Computed values

| Formula | Space group | Case | Theory | Remark | Result | observed |
|---|---|---|---|---|---|---|
| Te4As3PI4 | P3m1 | - | SCAN+rVV10 | - | hole conductivity effective mass (directional harmonic mean) 0.508 m0; formation energy referenced to the P3m1 phases of TeAsI and TePI -4.240 meV atom⁻¹ | - |
| Ba2Y2Ag2S4TeSe | Amm2 | - | r2SCAN | - | m_e* 0.82 m0 | - |
| ordered ZnS0.625Te0.375 | P3m1 | - | PET-MAD-S 1.6 (machine-learned potential) | - | average volume per atom 23 Å^3/atom | - |
| orthorhombic tridymite (SiO2) | C222_1 | +1% biaxial strain parallel to (001) | Tersoff (force field) | - | average volume per atom 16 Å^3/atom | unstrained SiO2 (C2221): volume 15.08 Å³/atom (diffraction) |
| Hf2AlSi2 | Immm | +1.6% biaxial strain parallel to (010) | SG4 | - | N(E) within ~0.2 eV of E_F 0.417 states/eV per atom; strain energy E_s 6.674 meV atom⁻¹; direction-averaged in-plane stress σ_ip (positive for tension) 3.926 GPa | - |
| LiIrSe2 | R-3m | - | MACE-MPA-0 (machine-learned potential) | - | formation energy from the elements -0.5 eV per atom | - |
| Ca2Hg2SiGe | P-6m2 | - | LDA | - | average volume per atom 22 Å^3/atom | - |
| Sr5Sb2OTe | P4/mmm | - | r²SCAN+rVV10 | - | formation energy from the elements -1.9 eV per atom | - |
| FeGa2Si | P63/mmc | -1.2% biaxial strain in the (0001) plane | HSE06 | - | softest optical mode frequency at q = 0 (negative if unstable) 107.5 cm^-1 | - |
| Nd3PbN | Pm-3m | - | PBEsol | - | formation energy from the elements -1.0 eV per atom | - |
| Cd2SnSiSb4 | I-42m | - | MACE-MPA-0 (machine-learned potential) | without LO-TO splitting | highest-frequency Γ mode without LO–TO splitting 279 cm^-1 | - |
| Mg2Ga3AlO8 | R3m | -2.25% biaxial strain in the (0001) plane, other dimensions held | HSE06 | - | calculated lowest direct band-gap energy E_dir 5.340 eV | - |
| In3S | R-3m | - | PBEsol+D3(BJ) | - | N(E) within ~0.2 eV of E_F 0.350 states/eV per atom; avg. Fermi velocity v_F 8.990 10⁵ m/s | - |
| Rb2ZnGeSe4 | I-42m | - | LDA | - | average volume per atom 26 Å^3/atom | - |
| CsBa2TaO5 | Immm | - | PBEsol | - | average volume per atom 18 Å^3/atom | - |
| BSe | Fm-3m | - | r²SCAN+rVV10 | - | formation energy from the elements 0.9 eV per atom | - |